InSO3H (P-1, no. 2), using the InSeO3H cell parameters
functional: DFT-PBEsol
computed min. direct gap: 1.428 eV

Ti6P3Se4S2 (C2/m, no. 12)
functional: rev-vdW-DF2
formation energy: -1.24 eV per atom

Ag3Al5 (Cm), -2% biaxial strain in the (001) plane
functional: optPBE-vdW
D(E) averaged from about 0.2 eV below to about 0.2 eV above EF: 0.259 states/eV per atom

silver bismuth telluride (AgBiTe2) (I-42d, no. 122)
functional: DFT-PBEsol
remark: doubtful: the cell is unstable against strain in DFT
stiffness matrix element C11: 42.78 GPa
stiffness matrix element C12: 38.05 GPa
stiffness matrix element C13: 37.95 GPa
stiffness matrix element C33: 45.40 GPa
stiffness matrix element C44: -13.59 GPa

Ta4FeP (P4/mcc), +1.2% biaxial strain in the (001) plane
functional: SCAN
D(E) averaged from about 0.4 eV below to about 0.4 eV above EF: 0.779 states/eV per atom

beta-tungsten monoboride (Cmcm, no. 63)
functional: N12
cell volume per atom: 10.5 Å³/atom
lab value: WB (I41/amd): volume 10.27 Å³/atom (diffraction)

YCrPd6 (P4/mmm, no. 123)
functional: PET-OMat-S (machine-learned potential)
remark: not the ground state
cell volume per atom: 16.2 Å³/atom

chromium disulfide (CrS2) (Fd-3m, no. 227)
functional: SevenNet-l3i5 (machine-learned potential)
remark: doubtful: it includes the strain energy of another functional's geometry
formation energy: -0.54 eV per atom

Nb9AsO25 (P4/n, no. 85), +3% [110] uniaxial strain, lateral dimensions fixed
functional: HSEsol
computed min. direct gap: 3.743 eV

Sc6InGaAl4N12 (Cm, no. 8)
functional: DFT-PBEsol
formation energy: -1.38 eV per atom

NbMo2CrN4 (P3m1, no. 156), P3m1 ordering, 9% unlike pairs
functional: BEEF-vdW
D(E) averaged from about 0.4 eV below to about 0.4 eV above EF: 0.591 states/eV per atom

Cu2MnSbS4 (Fmm2), spins up-up-down
functional: BEEF-vdW
D(E) averaged from about 0.4 eV below to about 0.4 eV above EF: 0.449 states/eV per atom
spin polarisation of the electronic states near the Fermi level: 13.77 %
largest on-site spin moment: 4.006 μ_B

PtPdNi2SiGe3 (Pm, no. 6), under uniaxial strain of -0.8% in the [001] direction
functional: optB88-vdW
cell volume per atom: 15.2 Å³/atom

ordered AlSe0.5S0.5 (P2_1/m, no. 11)
functional: DFT-r2SCAN
directionally averaged hole effective mass (harmonic mean): 0.629 m_0

barium tetragermanate (BaGe4O9) (P321, no. 150), -1.6% (11-20) biaxial strain
functional: r²SCAN+rVV10
E(ε) − E(0): 3.782 meV/atom
avg. in-plane stress (+ = tension): -2.883 GPa

Sr2AuCd3 (Imm2, no. 44)
functional: WC
formation energy: -0.43 eV per atom

MgTi3Ni4 (R-3m, no. 166)
functional: AM05
D(E) averaged from about 0.2 eV below to about 0.2 eV above EF: 0.995 states/eV per atom

ordered In0.875Ga0.125Te0.375Se0.625 (P3m1, no. 156), +1.5% (0001) biaxial strain
functional: rev-vdW-DF2
cell volume per atom: 32.3 Å³/atom

Ag2CdGeS3Se (Cm, no. 8)
functional: DFT-HSE06
computed E_gap: 1.41 eV

BaMg5Ga2 (Immm, no. 71)
functional: DFT-r2SCAN
computed E_gap: 0.00 eV

Sr2Au3AlPb4 (P-4m2)
functional: DFT-r2SCAN
cell volume per atom: 27.1 Å³/atom

Sn2ZrSe5Te (P3m1, no. 156)
functional: r²SCAN+rVV10
D(E) averaged from about 0.2 eV below to about 0.2 eV above EF: 0.133 states/eV per atom

ZrOs2Sn (Fm-3m)
functional: MS-B86bl
formation energy: -0.23 eV per atom

NbPt (P4/nmm, no. 129)
functional: DFT-PBEsol
remark: without LO-TO splitting
highest phonon wavenumber at q = 0 (without LO–TO splitting): 237 cm-1

La6As2SbBi3 (C2/m, no. 12), -1% (010) biaxial strain
functional: DFT-PBEsol
cell volume per atom: 32.2 Å³/atom

CdPb4S5 (I4/mmm, no. 139), under uniaxial strain of +2% in the [100] direction
functional: DFT-r2SCAN
cell volume per atom: 25.9 Å³/atom

In3GaAs4 (I4/mmm)
functional: DFT-PBEsol
cell volume per atom: 21.7 Å³/atom

TiZrTaSe6 (P3m1, no. 156), +1.5% (0001) biaxial strain
functional: r²SCAN+rVV10
computed E_gap: 0.00 eV

Ru7Ga3 (C2/m, no. 12), using the Fe7Ga3 cell parameters
functional: DFT-PBEsol
D(E) averaged from about 0.2 eV below to about 0.2 eV above EF: 0.977 states/eV per atom

ZrFeCo4 (F-43m, no. 216)
functional: DFT-PBEsol
magnetization M: 1.24 Bohr magnetons per atom

YCrNi4 (F-43m, no. 216)
functional: DFT-r2SCAN
formation energy: -0.20 eV per atom

Sc2Ni2Zn (Immm, no. 71), at 4 GPa
functional: PBEsol+DMFT
largest local d moment surviving at long times in the paramagnet: 0.000 μ_B
maximum equal-time d-shell moment: 0.985 μ_B
QP mass enhancement: 1.074